{"compound": "ordered MgSe0.5Te0.5", "space_group": "No. 122", "method": "DFT-r2SCAN", "lowest optical phonon at the zone centre (negative if imaginary) [cm⁻¹]": 67.71, "mean lattice thermal conductivity at 300 K [W/(m K)]": 11.05, "lattice thermal conductivity across the c axis at 300 K [W/(m K)]": 11.23, "lattice thermal conductivity along the c axis at 300 K [W/(m K)]": 10.67, "mean lattice thermal conductivity at 300 K with a single isotope of each element [W/(m K)]": 11.62}
{"compound": "SrAgBi", "space_group": "No. 186", "system": "in the unit cell of CaAgBi", "method": "DFT-PBEsol", "lowest optical phonon at the zone centre (negative if imaginary) [cm⁻¹]": 68.29}
{"compound": "YCuOSe", "space_group": "No. 129", "system": "under an applied pressure of 2.5 GPa", "method": "N12", "volume [Å³ per atom]": 15}
{"compound": "alpha-Bi2SeO5", "system": "-0.8% uniaxial strain parallel to [001]", "method": "r2SCAN+D3(BJ)", "lowest optical phonon at the zone centre (negative if imaginary) [cm⁻¹]": 19.44}
{"compound": "Ca2MgAsClI2", "space_group": "No. 6", "method": "DFT-PBEsol", "mean electron effective mass [electron masses]": 0.34}
{"compound": "ZnCd3SSeTe2", "space_group": "No. 8", "method": "MACE-MPA-0 (machine-learned potential)", "formation energy [eV per atom]": -0.6}
{"compound": "WMoRu3Ag3", "space_group": "Amm2", "method": "PET-OMAD-S (machine-learned potential)", "lowest optical phonon at the zone centre (negative if imaginary) [cm⁻¹]": 84.48}
{"compound": "NiAs-type CoS", "space_group": "P63/mmc", "method": "DFT-r2SCAN", "lowest optical phonon at the zone centre (negative if imaginary) [cm⁻¹]": 108.4}
{"compound": "Mg2IrSi2", "space_group": "No. 127", "method": "PET-OMAD-S (machine-learned potential)", "lowest optical phonon at the zone centre (negative if imaginary) [cm⁻¹]": 45.71}
{"compound": "ZnTe", "space_group": "F-43m", "system": "-0.8% uniaxial strain along [111]", "method": "DFT-PBEsol", "remark": "without LO-TO splitting", "highest zone-center phonon frequency [cm⁻¹]": 185, "expt.": "unstrained ZnTe (F-43m): highest zone-centre phonon 176.8 cm⁻¹ (inelastic neutron scattering at room temperature)"}
{"compound": "BaPO3", "space_group": "No. 160", "method": "RS-DDH", "calculated smallest direct gap [eV]": 3.829}
{"compound": "AgZn2I5", "space_group": "P1", "system": "at 3 GPa", "method": "PBEsol+D3", "volume [Å³ per atom]": 29}